Calculated properties

According to GGA-PBE, WZ AlAs has a lowest optical phonon frequency at Γ (imaginary shown as negative) of 70.77 1/cm, an average ε∞ of 9.488 and a n∞ (orientational average) of 3.080. When AlAs (phase not stated) is measured, the electronic permittivity is 8.16 (printed as refractive index squared). When AlAs (zincblende, F-43m) is measured, the refractive index is 3.2 (298 K).
According to PBE+D3(BJ), W2S3Se in Cm (-0.5% uniaxial strain along [010]) has a lattice constant a of 12.43 Å, a cell length b of 3.172 Å, a unit cell dimension c of 11.04 Å, a density of 8.373 g/cm³, an average nearest-neighbour interatomic distance of 2.425 Å and a minimum first-shell coordination distance d_min of Se of 2.529 Å.
At the GGA-PBE level, SnSi4C5 in R3m (+1.5% shear strain between [1-100] and [0001]) shows an average nearest-neighbour interatomic distance of 1.911 Å, a minimum first-shell coordination distance d_min of Sn of 2.060 Å and a maximum first-shell bond length around tin of 2.214 Å.
According to GGA-PBE, AlSb has a cell volume per atom of 30.3 Å³/atom. In experiments on it, the volume is 28.86 Å³/atom (diffraction).
According to r²SCAN, Au2MnO3 in Pmmn has a net magnetization of 0.00 μB per atom.
At the SevenNet-l3i5 (machine-learned potential) level, LaLuAl2O6 in P21/c shows a formation energy from the elements of -3.14 eV/atom.
At the GGA-PBEsol level, CoNi4Cu5 in P-6m2 (remark: doubtful) shows a formation energy from the elements of 0.07 eV/atom.
According to PET-MAD-S 1.6 (machine-learned potential), Hf3Ti3CN5 in P2/m has a G_Hill of 150.5 GPa, a Young's modulus (Voigt–Reuss–Hill average) of 372.6 GPa, a Voigt-Reuss-Hill Poisson ratio ν_VRH of 0.238, a polycrystalline longitudinal sound velocity of 6.696 km s⁻¹, a transverse acoustic velocity vT in polycrystalline form of 3.926 km s⁻¹ and a ΘD (elastic) of 586.5 K.